1. TaPt3S4Se4 (P3m1): optB88-vdW density of states N(E) averaged over approximately E_F ± 0.4 eV 0.220 states/eV per atom
2. SnSi3CGe3 (R3m), (11-20) facet, 7.6 Å thick: DFT (LDA) work function Φ 4.7 eV
3. TiTa (Cmmm), (100) facet, 4.6 Å thick: HSE12 work function Φ 4.6 eV
4. Nb4GaC2P (P-6m2), neutral vacancy on the C sublattice (VC), 32-atom cell, chemical potentials of the pure elements: MACE-MPA-0 (machine-learned potential) energy of formation 1.8 eV
5. Cs2HgI4 (P21), neutral Cs interstitial, 28-atom cell: DFT-HSE06 (remark: doubtful) total spin magnetic moment of the cell 1 μB
6. La4Cu4S7O (R3m): GW (G0W0 from r²SCAN) median optical transition energy 5.866 eV
7. Sc2InN3 (C2/c), (010) surface, 9.6 Å film: r²SCAN+rVV10 (remark: doubtful: it includes the strain energy of another functional's geometry) surface energy σ 2.5 J/m2
8. AgZn4 (I4/m), (110) facet, 8.7 Å thick: DFT (LDA) (remark: doubtful: it includes the strain energy of another functional's geometry) surface energy σ 1.2 J/m2
9. 1T'-TaTe2 (C2/m): HSE06+D3(BJ) average volume per atom 24 Å3/atom; vs measured: volume = 26.32 Å³/atom (diffraction)
10. CuAl7 (P4/mmm), Li substituting for Cu, 1 in 4: r²SCAN+rVV10 (remark: doubtful) density of states N(E) averaged over approximately E_F ± 0.4 eV 0.325 states/eV per atom
11. LaY5Al4 (P4/mmm): r²SCAN+rVV10 density of states N(E) averaged over approximately E_F ± 0.2 eV 0.579 states/eV per atom
12. K2PtBr4 (potassium tetrabromoplatinate(II)) (P4/mmm), S incorporated on the Br sublattice (SBr), 1 of 16 replaced: r²SCANh (remark: doubtful: the result may have an error that comes from the set-up or the analysis) maximum site-projected spin moment 0.406 μB
13. LiTaRuSi (F-43m), (110) facet, 6.4 Å thick: r²SCAN+SOC surface energy σ 2.3 J/m2
14. ScZrNi4Al2 (P-6m2): DFT-PBEsol density of states N(E) averaged over approximately E_F ± 0.4 eV 0.663 states/eV per atom, VRH shear modulus G 54.48 GPa, isotropic Young's modulus in the Voigt–Reuss–Hill (VRH) scheme 145.2 GPa, elastic constant C11 227.5 GPa, elastic constant C12 117.1 GPa, elastic constant C13 102.8 GPa
15. NaAg2AsO4 (I-42m), (100) surface, 9.9 Å film: DFT (LDA) EA 5.3 eV
16. Ga7N2P5 (I-4m2): RS-DDH calculated maximum gap around the Fermi energy 1.087 eV, calculated E_LUMO − E_HOMO 1.087 eV